Q: What does HSE06+D3 give for monoclinic RhTeCl (C2/m)?
A: The length of lattice vector a is 13.11 angstrom, the b-axis length is 3.652 angstrom, the unit cell dimension c is 6.635 angstrom, the theoretical density is 6.305 g/cm3, the avg. NN distance rNN is 2.519 angstrom and the conventional unit cell angle β is 118.1 degrees.
In the lab, it shows b = 3.64 Å (X-ray diffraction, on the paper's own axes).

Q: What does r2SCAN give for trigonal NbMo2SiC4 (P3m1) (P3m1 chemical order, 30% hetero-pairs) (remark: doubtful)?
A: The length of lattice vector a is 3.238 angstrom and the unit cell dimension c is 22.15 angstrom.

Q: What does HSE06+D3 give for monoclinic C8H4As2 (P21/c)?
A: The length of lattice vector a is 4.370 angstrom, the b-axis length is 8.204 angstrom, the unit cell dimension c is 12.56 angstrom, the theoretical density is 1.891 g/cm3, the avg. NN distance rNN is 1.257 angstrom and the conventional unit cell angle β is 102.9 degrees.

Task: estimate the HSE06+D3 result for C7H8N4Te (P21) (-3% biaxial strain in the (010) plane).
Answer: length of lattice vector a 4.401 angstrom, b-axis length 5.921 angstrom, unit cell dimension c 16.94 angstrom, theoretical density 2.076 g/cm3, avg. NN distance rNN 1.206 angstrom and shortest C–neighbor distance in the first coordination shell 1.080 angstrom

Task: estimate the PBEsol result for rock-salt chromium monocarbide.
Answer: length of lattice vector a 4.033 angstrom, theoretical density 6.483 g/cm3, avg. NN distance rNN 2.016 angstrom, shortest C–neighbor distance in the first coordination shell 2.016 angstrom and longest center-to-vertex distance in the C coordination polyhedron 2.016 angstrom
In experiments on it, a = 4.03 Å (NaCl type).

Q: What does r2SCAN give for rhombohedral GaCoF6 (R-3) (external pressure of 2.5 GPa)?
A: The length of lattice vector a is 4.791 angstrom, the unit cell dimension c is 13.22 angstrom, the theoretical density is 4.599 g/cm3, the avg. NN distance rNN is 1.893 angstrom, the shortest Co–neighbor distance in the first coordination shell is 1.903 angstrom and the longest center-to-vertex distance in the Co coordination polyhedron is 1.903 angstrom.

Q: What does r2SCAN give for Ca2HfS2Se2 (I4/mmm)?
A: The length of lattice vector a is 4.855 angstrom, the unit cell dimension c is 15.13 angstrom, the theoretical density is 4.477 g/cm3 and the avg. NN distance rNN is 2.608 angstrom.

Task: estimate the PBEsol result for tetragonal Co2PdFe9 (P4/mmm).
Answer: length of lattice vector a 4.005 angstrom, unit cell dimension c 8.569 angstrom, theoretical density 8.783 g/cm3 and avg. NN distance rNN 2.441 angstrom